Computed values

As measured, MgTe (P63mc) has a volume of 32.42 Å³/atom (diffraction).
Task: estimate the RPBE result for MgTe in F-43m.
Answer: average volume per atom 36 Å³ per atom

Task: estimate the PBE0@PBE result for a two-dimensional crystal of CdI2-type hafnium(IV) sulfide (4 layers).
Answer: calculated minimum direct band gap 3.568 eV

Task: estimate the GGA-PBE result for ScRuP (scandium ruthenium phosphide) in P-62m, #189.
Answer: lattice parameter along the a axis 6.561 Å and cell parameter along the c axis 3.633 Å

Q: What does PET-OMat-S (machine-learned potential) give for Ag6AsPS6 in R3, #146 (remark: doubtful: it relaxed to a cell whose proportions differ from the given one's by over 8%)?
A: The formation energy per atom is -0.1 eV/atom.

Experiment gives bulk AlN (zinc blende, F-43m) a band gap of 5.34 eV (indirect).
Task: estimate the PBE0@PBE result for the (110) face of AlN (aluminium nitride) in F-43m, #216 (6.2 Å film).
Answer: calculated band gap E_g 4.5 eV

Q: What does GGA-PBEsol give for Cd2TiSnO6 (cadmium titanium tin oxide) in R3, #146?
A: The lattice parameter along the a axis is 5.372 Å, the cell parameter along the c axis is 14.84 Å, the density is 6.546 g/cm^3, the mean NN distance is 2.021 Å and the average distance between Cd and its 6 nearest neighbours is 2.327 Å.

Q: What does GGA-PBEsol give for the (11-20) face of InBP2 in R3m, #160 (5.5 Å film) (remark: doubtful: it includes the strain energy of another functional's geometry)?
A: The surface energy per unit area is 0.2 J m-2.

Task: estimate the PBE+D3(BJ) result for the neutral Mo vacancy (VMo) (next to 2 S and 4 Se) in Mo2WS3Se3 in Cm, #8 (27-atom cell, from the pure elements).
Answer: ΔE_f 6.0 eV

Task: estimate the GGA-PBEsol result for Zn2SiO4 (zinc orthosilicate) in Pbam, #55.
Answer: hole conductivity effective mass (directional harmonic mean) 1.164 m₀, shear modulus (VRH average) 72.34 GPa and aggregate Young's modulus Y (VRH) 192.1 GPa

Q: What does GGA-PBEsol give for TiMoS4 in Cm (remark: doubtful: it includes the strain energy of another functional's geometry)?
A: The formation energy per atom is -1.0 eV/atom.

Q: What does GGA-PBE give for the neutral O vacancy (VO) in Li2CuO2 (dilithium cuprate) in Immm, #71 (25-atom cell, from the pure elements)?
A: The ΔE_f is 2.4 eV.

Task: estimate the GGA-PBEsol result for the (11-20) face of AuCuSn2 intermetallic in P-3m1, #164 (8.5 Å film).
Answer: vacuum work function 4.6 eV

Q: What does PW91 give for ordered PdSi0.25Ge0.75 in R3, #146 (remark: doubtful: the average over energy may be far from the value at the Fermi level itself, and can even change the other way)?
A: The average DOS within approximately ±0.4 eV of the Fermi level is 0.367 states/eV per atom.

Task: estimate the GGA-PBE result for ordered Hf0.25Zr0.25Ti0.5O2 in Pm, #6.
Answer: calculated band gap E_g 2.9 eV

Task: estimate the GGA-PBE result for the (111) surface of cuprite-type Ag2O in Pn-3m (10.7 Å film) (remark: doubtful: it includes the strain energy of another functional's geometry).
Answer: surface energy per unit area 0.4 J m-2

Task: estimate the MACE-MPA-0 (machine-learned potential) result for ordered AlAs0.5P0.5 in P-4m2, #115.
Answer: average volume per atom 22 Å³ per atom